Al2GaInSe6 [Cm], +2.4% biaxial strain in the (001) plane
functional: r²SCAN
cell length a: 17.23 Å
cell parameter along the b axis: 3.895 Å
c-axis lattice parameter: 10.86 Å
volumetric mass density: 4.008 g cm⁻³
mean nearest-neighbour (NN) spacing: 2.438 Å
minimum first-shell coordination distance d_min of Se: 2.342 Å

AlGa2InP4 [P-4m2], +1.5% uniaxial strain along [001]
functional: PBEsol
cell length a: 3.903 Å
c-axis lattice parameter: 11.31 Å
volumetric mass density: 3.904 g cm⁻³
mean nearest-neighbour (NN) spacing: 2.391 Å
minimum first-shell coordination distance d_min of Ga: 2.368 Å
longest Ga bond length in the first coordination shell: 2.380 Å

CSi [P63mc]
functional: PBE
cell length a: 3.095 Å
c-axis lattice parameter: 40.50 Å
volumetric mass density: 3.172 g cm⁻³
mean nearest-neighbour (NN) spacing: 1.895 Å
minimum first-shell coordination distance d_min of C: 1.894 Å
longest C bond length in the first coordination shell: 1.904 Å
observed: CSi (moissanite (hexagonal), P63mc): density = 3.2 g/cm³

HfO8Zr3 [P4/mmm], at 4.5 GPa
functional: LDA
cell length a: 3.520 Å
c-axis lattice parameter: 9.955 Å
volumetric mass density: 7.811 g cm⁻³
mean nearest-neighbour (NN) spacing: 2.155 Å

C49 HfSi2 [Cmcm]
functional: r²SCAN
cell length a: 3.655 Å
cell parameter along the b axis: 14.60 Å
c-axis lattice parameter: 3.639 Å
volumetric mass density: 8.030 g cm⁻³
mean nearest-neighbour (NN) spacing: 2.553 Å
shortest Hf nearest-neighbor distance: 2.692 Å
observed: a = 3.672, b = 14.57, c = 3.641 Å (diffraction, on the paper's own axes), density = 8.03 g/cm³ (orthorhombic, theoretical (X-ray) density)

Ni3P8Ti4 [P-4m2], -0.8% biaxial strain in the (001) plane
functional: PBE
cell length a: 3.455 Å
c-axis lattice parameter: 17.03 Å
volumetric mass density: 5.027 g cm⁻³
mean nearest-neighbour (NN) spacing: 2.378 Å
minimum first-shell coordination distance d_min of Ni: 2.175 Å
longest Ni bond length in the first coordination shell: 2.443 Å

La2Mn2Ni [Cmce]
functional: PBE
cell length a: 5.263 Å
cell parameter along the b axis: 10.35 Å
c-axis lattice parameter: 7.773 Å

CuO2Sc [P-6m2], at 5 GPa
functional: PBEsol
cell length a: 3.575 Å
c-axis lattice parameter: 4.216 Å
volumetric mass density: 5.000 g cm⁻³
mean nearest-neighbour (NN) spacing: 2.064 Å
minimum first-shell coordination distance d_min of Sc: 2.064 Å
longest Sc bond length in the first coordination shell: 2.108 Å